First-principles data

Q: What does PBEsol give for TaWMo in P3m1?
A: The a-axis length is 4.489 angstrom, the lattice parameter c is 2.769 angstrom, the theoretical density is 15.84 g/cm3 and the mean nearest-neighbour (NN) spacing is 2.741 angstrom.

Q: What does PBEsol give for TiNbMoRu in F-43m?
A: The a-axis length is 6.246 angstrom, the theoretical density is 9.206 g/cm3 and the mean nearest-neighbour (NN) spacing is 2.705 angstrom.

Task: estimate the PBEsol result for SnGeSi4 in I-4m2 (biaxially strained by +4.5% in the (001) plane).
Answer: a-axis length 4.169 angstrom, lattice parameter c 16.36 angstrom, theoretical density 3.548 g/cm3, mean nearest-neighbour (NN) spacing 2.460 angstrom, minimum first-shell coordination distance d_min of Sn 2.585 angstrom and longest center-to-vertex distance in the Sn coordination polyhedron 2.585 angstrom

Q: What does PBEsol give for Cu3Au-type Pt3Sn (under 3 GPa pressure)?
A: The a-axis length is 3.990 angstrom, the theoretical density is 18.41 g/cm3, the mean nearest-neighbour (NN) spacing is 2.821 angstrom, the minimum first-shell coordination distance d_min of Sn is 2.821 angstrom, the longest center-to-vertex distance in the Sn coordination polyhedron is 2.821 angstrom and the volumetric strain is -1.249 %.
As measured, Pt3Sn (L1_2, Pm-3m) at ambient pressure has a = 4.01 Å (298 K).

Q: What does PBEsol give for KYS2 in R-3m?
A: The a-axis length is 3.995 angstrom, the lattice parameter c is 21.76 angstrom, the theoretical density is 3.183 g/cm3 and the mean nearest-neighbour (NN) spacing is 2.841 angstrom.
As measured, it has a = 4.022 Å (α-NaFeO2 type, X-ray diffraction).

Task: estimate the PBEsol result for CsCl-type VRu.
Answer: a-axis length 2.971 angstrom, theoretical density 9.630 g/cm3 and mean nearest-neighbour (NN) spacing 2.573 angstrom
When it is measured, a = 3.003 Å (polycrystal, X-ray diffraction).

Q: What does PBEsol give for zinc-blende AlP in F-43m?
A: The a-axis length is 5.471 angstrom, the theoretical density is 2.351 g/cm3, the mean nearest-neighbour (NN) spacing is 2.369 angstrom and the average distance between P and its 4 nearest neighbours is 2.369 angstrom.
Experiment gives it a = 5.463 Å and a density of 2.4 g/cm³ (cubic, 300 K).

Q: What does PBEsol give for antifluorite dimagnesium stannide?
A: The a-axis length is 6.742 angstrom, the theoretical density is 3.627 g/cm3, the mean nearest-neighbour (NN) spacing is 2.919 angstrom, the minimum first-shell coordination distance d_min of Mg is 2.919 angstrom and the longest center-to-vertex distance in the Mg coordination polyhedron is 2.919 angstrom.
In experiments on it, a = 6.75 Å (antifluorite) and the density is 3.592 g/cm³.

Q: What does PBEsol give for Ca3NSb in Pm-3m?
A: The a-axis length is 4.801 angstrom, the theoretical density is 3.841 g/cm3, the mean nearest-neighbour (NN) spacing is 2.599 angstrom, the minimum first-shell coordination distance d_min of N is 2.401 angstrom and the longest center-to-vertex distance in the N coordination polyhedron is 2.401 angstrom.
In the lab, Ca3NSb (Pm-3m) shows a = 4.854 Å (cubic antiperovskite).

Task: estimate the PBEsol result for Zn2STe in P-4m2 (biaxially strained by +2.4% in the (001) plane).
Answer: a-axis length 4.148 angstrom, lattice parameter c 5.522 angstrom, theoretical density 5.075 g/cm3, mean nearest-neighbour (NN) spacing 2.446 angstrom, minimum first-shell coordination distance d_min of Te 2.598 angstrom and longest center-to-vertex distance in the Te coordination polyhedron 2.598 angstrom

Task: estimate the PBEsol result for Al3AsSb2 in P3m1 (+3% strain applied along the [0001] axis).
Answer: a-axis length 4.222 angstrom, lattice parameter c 10.73 angstrom, theoretical density 4.005 g/cm3, mean nearest-neighbour (NN) spacing 2.581 angstrom, minimum first-shell coordination distance d_min of Al 2.505 angstrom and longest center-to-vertex distance in the Al coordination polyhedron 2.712 angstrom

Task: estimate the PBEsol result for rock-salt MgS in Fm-3m.
Answer: a-axis length 5.178 angstrom, theoretical density 2.697 g/cm3, mean nearest-neighbour (NN) spacing 2.589 angstrom and average distance between Mg and its 6 nearest neighbours 2.589 angstrom
Measurements on MgS (Fm-3m) find a = 5.2 Å (cubic, 298 K) and a density of 2.66 g/cm³ (calculated from X-ray cell).

Q: What does PBEsol give for NiSi3P4 in I-42m?
A: The a-axis length is 5.163 angstrom, the lattice parameter c is 10.35 angstrom, the theoretical density is 3.211 g/cm3, the mean nearest-neighbour (NN) spacing is 2.191 angstrom, the minimum first-shell coordination distance d_min of Si is 2.254 angstrom and the longest center-to-vertex distance in the Si coordination polyhedron is 2.279 angstrom.
In experiments on NiSi3P4 (I-42m), a = 5.16, c = 10.35 Å.

Task: estimate the PBEsol result for B2 CoAl in Pm-3m (at 9 GPa).
Answer: a-axis length 2.783 angstrom, theoretical density 6.622 g/cm3, mean nearest-neighbour (NN) spacing 2.410 angstrom, minimum first-shell coordination distance d_min of Al 2.410 angstrom, longest center-to-vertex distance in the Al coordination polyhedron 2.410 angstrom and volumetric strain -4.106 %
Measurements on CoAl (β, cP2, Pm-3m) at ambient pressure find a = 2.87 Å. Measurements on CoAl (B2, Pm-3m) at ambient pressure find a density of 6.14 g/cm³ (from lattice parameters).

Q: What does PBEsol give for tetragonal PdO in P42/mmc (at 10 GPa)?
A: The a-axis length is 2.958 angstrom, the lattice parameter c is 5.338 angstrom, the theoretical density is 8.705 g/cm3, the mean nearest-neighbour (NN) spacing is 1.992 angstrom, the minimum first-shell coordination distance d_min of O is 1.992 angstrom and the longest center-to-vertex distance in the O coordination polyhedron is 1.992 angstrom.
Experimentally, PdO (P42/mmc) at ambient pressure has a density of 8.3 g/cm³. Experimentally, PdO (tetragonal, P42/mmc) at ambient pressure has a = 3.043, c = 5.336 Å (1971 measurement).

Q: What does PBEsol give for alpha-titanium (biaxially strained by +1.5% in the (0001) plane)?
A: The a-axis length is 2.945 angstrom, the lattice parameter c is 4.532 angstrom, the theoretical density is 4.671 g/cm3, the mean nearest-neighbour (NN) spacing is 2.833 angstrom, the minimum first-shell coordination distance d_min of Ti is 2.833 angstrom and the longest center-to-vertex distance in the Ti coordination polyhedron is 2.945 angstrom.
In experiments on unstrained Ti (P63/mmc), a = 2.951, c = 4.683 Å (polycrystal, X-ray diffraction). In experiments on unstrained Ti (α, hexagonal, P63/mmc), the density is 4.5 g/cm³.

Task: estimate the r²SCAN result for yttrium hexaboride (YB6) in Pm-3m.
Answer: a-axis length 4.089 angstrom, theoretical density 3.734 g/cm3, mean nearest-neighbour (NN) spacing 1.824 angstrom, minimum first-shell coordination distance d_min of Y 3.004 angstrom and longest center-to-vertex distance in the Y coordination polyhedron 3.004 angstrom
Measurements on it find a = 4.08 Å (CaB6 type) and a density of 3.72 g/cm³ (cubic, theoretical density).

Q: What does PBEsol give for BaAlGeH in P3m1?
A: The a-axis length is 4.328 angstrom, the lattice parameter c is 5.092 angstrom, the theoretical density is 4.785 g/cm3, the mean nearest-neighbour (NN) spacing is 2.148 angstrom and the average distance between Ge and its 3 nearest neighbours is 2.535 angstrom.
When BaAlGeH (P3m1) is measured, a = 4.344 Å (295 K, powder X-ray diffraction).

Q: What does PBEsol give for NaInSe2 in C2/m?
A: The a-axis length is 6.878 angstrom, the lattice parameter b is 3.975 angstrom, the lattice parameter c is 7.334 angstrom, the theoretical density is 5.157 g/cm3, the mean nearest-neighbour (NN) spacing is 2.822 angstrom and the average distance between Se and its 6 nearest neighbours is 2.885 angstrom.

Q: What does r²SCAN give for dipotassium tetrabromopalladate (K2PdBr4) in P4/mmm?
A: The a-axis length is 7.445 angstrom, the lattice parameter c is 4.294 angstrom, the theoretical density is 3.518 g/cm3, the mean nearest-neighbour (NN) spacing is 2.729 angstrom, the minimum first-shell coordination distance d_min of Br is 2.460 angstrom and the longest center-to-vertex distance in the Br coordination polyhedron is 2.460 angstrom.
In experiments on it, a = 7.403, c = 4.293 Å and the density is 3.559 g/cm³.

Q: What does PBEsol give for CrB-type CaSi in Cmcm?
A: The a-axis length is 4.474 angstrom, the lattice parameter b is 10.65 angstrom, the lattice parameter c is 3.863 angstrom, the theoretical density is 2.459 g/cm3, the mean nearest-neighbour (NN) spacing is 2.740 angstrom and the minimum first-shell coordination distance d_min of Ca is 3.049 angstrom.
In the lab, it shows a = 4.59, b = 10.795, c = 3.91 Å (diffraction, on the paper's own axes) and a density of 2.39 g/cm³ (orthorhombic, 298 K).

Task: estimate the PBEsol result for Ti2CGe MAX phase in P63/mmc (at 12 GPa).
Answer: a-axis length 2.987 angstrom, lattice parameter c 12.64 angstrom, theoretical density 6.131 g/cm3, mean nearest-neighbour (NN) spacing 2.217 angstrom, minimum first-shell coordination distance d_min of Ge 2.650 angstrom and longest center-to-vertex distance in the Ge coordination polyhedron 2.987 angstrom
Measurements on Ti2CGe (H-phase, hexagonal, P63/mmc) at ambient pressure find a density of 5.64 g/cm³ (X-ray). Measurements on Ti2CGe (P63/mmc) at ambient pressure find a = 3.078, c = 12.934 Å (298 K).

Q: What does PBEsol give for caesium auride (CsAu) in Pm-3m?
A: The a-axis length is 4.150 angstrom, the theoretical density is 7.665 g/cm3, the mean nearest-neighbour (NN) spacing is 3.594 angstrom, the minimum first-shell coordination distance d_min of Cs is 3.594 angstrom and the longest center-to-vertex distance in the Cs coordination polyhedron is 3.594 angstrom.
In the lab, it shows a = 4.263 Å (CsCl type) and a density of 7.065 g/cm³ (CsCl type).

Q: What does PBEsol give for NiAs-type SnCu in P63/mmc (at 2 GPa)?
A: The a-axis length is 4.094 angstrom, the lattice parameter c is 4.940 angstrom, the theoretical density is 8.443 g/cm3, the mean nearest-neighbour (NN) spacing is 2.568 angstrom, the minimum first-shell coordination distance d_min of Sn is 2.667 angstrom and the longest center-to-vertex distance in the Sn coordination polyhedron is 2.667 angstrom.
Experiment gives SnCu (NiAs type, P63/mmc) at ambient pressure a = 4.198, c = 5.096 Å.